Computed values

Task: estimate the PET-OMat-S (machine-learned potential) result for Sn2CSiO8 (space group C2).
Answer: volume 14.2 Å³/atom

Task: estimate the PBE result for MoRu (space group P-6m2) (+2% uniaxial strain along [11-20]).
Answer: volume 14.9 Å³/atom

Task: estimate the LDA result for GaAl3P3As (space group R3m) (+1.2% uniaxial strain along [0001]).
Answer: lattice constant a 3.866 Å, lattice constant c 38.45 Å, density 3.188 g/cm³, mean distance to the nearest neighbour 2.370 Å, shortest distance from Al to its first shell of neighbours 2.367 Å and longest distance from Al to its first shell of neighbours 2.454 Å

Task: estimate the PBEsol result for V2W2CN3 (space group Pmm2) (+1% biaxial strain in the (001) plane).
Answer: lattice constant a 2.778 Å, lattice constant b 2.847 Å, lattice constant c 9.616 Å, density 11.43 g/cm³, mean distance to the nearest neighbour 2.113 Å and shortest distance from W to its first shell of neighbours 2.101 Å

Q: What does r2SCAN give for CoNiGe4 (space group R-3m) (+1% uniaxial strain along [0001])?
A: The density of states within about 0.2 eV of the Fermi level is 0.273 states/eV per atom.

Task: estimate the PBEsol result for In2GaAlO6 (space group P-6m2) (+0.5% biaxial strain in the (0001) plane).
Answer: theoretical smallest direct gap 2.070 eV

Q: What does r2SCAN give for Hf2GeSiO8 (space group I-4m2) (+4.5% shear strain between [110] and [001])?
A: The hole mass (harmonic mean over directions) is 2.738 m_e, the energy relative to the unstrained cell is 7.187 meV/atom and the shear stress is 4.564 GPa.

Task: estimate the GW (G0W0 from PBE) result for TlI (space group Cmcm).
Answer: theoretical band gap 3.02 eV
In experiments on TlI (Cmcm), the band gap is 2.8 eV.

Q: What does rigid-ion Morse (force field) give for Li2SrSiO4 (space group P3121) (+2.25% shear strain between [11-20] and [1-100])?
A: The energy relative to the unstrained cell is 0.812 meV/atom and the shear stress is 0.992 GPa.

Q: What does LDA give for MnSb (space group P63/mmc)?
A: The density of states within about 0.2 eV of the Fermi level is 1.016 states/eV per atom, the mean Fermi velocity is 2.507 10⁵ m/s, the spin polarisation near the Fermi level is -40.24 % and the largest spin moment on one atom is 2.563 μB.
In experiments on it, the ordered moment is 3.3 μB (powder, for Mn, 293 K, form factor extrapolated to H = 0, neutron diffraction).

Q: What does PBEsol give for CdZnSeTe (space group R3m)?
A: The volume is 28.5 Å³/atom.

Task: estimate the r2SCAN+rVV10 result for a sheet of CaPb3I8.
Answer: ionization energy 6.65 eV

Q: What does PBEsol give for Fe2PtPdNi4 (space group Amm2) (-1.5% uniaxial strain along [001])?
A: The net magnetic moment is 1.15 μB/atom.

Task: estimate the PBE result for tetragonal YOCl (+3% biaxial strain in the (110) plane).
Answer: theoretical band gap 4.84 eV

Q: What does PET-MAD-S 1.6 (machine-learned potential) give for TiC (space group P63/mmc) (at 10 GPa)?
A: The volume is 9.7 Å³/atom.
In experiments on TiC (Fm-3m) at ambient pressure, the volume is 10.13 Å³/atom (diffraction).

Task: estimate the PBE+U result for NaGd4FeO8 (space group Cmmm).
Answer: largest spin moment on one atom 6.860 μB